| formula | space group | system | functional | remark | result | expt. |
|---|---|---|---|---|---|---|
| Mg1 Te1 | No. 36 | - | DFT-PBEsol | doubtful | volume 33.4 Å³/atom | Mg1 Te1 (P63mc): volume = 32.42 Å³/atom (diffraction) |
| rock-salt BaS | - | +2.4% (001) biaxial strain, out-of-plane dimension fixed | DFT-HSE06 | - | computed band gap 3.16 eV | unstrained BaS (rock salt, Fm-3m): band gap = 3.8 eV |